Compound	Symmetry	Method	Refractive index n (HSE06)	Δn (HSE06)	measured
Cs3LuHf2Ge3TeO16	Cm	HSE06, on the structure from r²SCANh, of the electrons alone, at long wavelengths	1.570	0.013	-
strontium metaborate	Pbcn	HSE06, on the structure from r²SCAN, of the electrons alone, at long wavelengths	1.605	0.137	refractive index = 1.65 (powder, at 589 nm, middle principal value, grain immersion)
CrTiVO6	Pc	HSE06, on the structure from r²SCAN+U, of the electrons alone, at long wavelengths	2.525	0.308	-
karrooite (magnesium dititanate)	-	HSE06, on the structure from r²SCAN, of the electrons alone, at long wavelengths	2.072	0.107	refractive index = 2.11 (at 589 nm, least principal value)
ordered ZnHf0.5Ti0.5N2	Pc	HSE06, on the structure from r²SCAN, of the electrons alone, at long wavelengths	2.768	0.326	-
cesium phosphate	Pnma	HSE06, on the structure from r²SCAN, of the electrons alone, at long wavelengths	1.617	0.009	-
Zn3Si2P4Te	C2	HSE06, on the structure from r²SCANh, of the electrons alone, at long wavelengths	2.999	0.008	-
Li2CN2	I4/mmm	HSE06, on the structure from r²SCAN, of the electrons alone, at long wavelengths	1.616	0.424	-
La2Ti4O11	P21	HSE06, on the structure from HSEsol, of the electrons alone, at long wavelengths	2.346	0.118	-
antimony pentasulfide	Ama2	HSE06, on the structure from r²SCAN+rVV10, of the electrons alone, at long wavelengths	2.513	0.332	-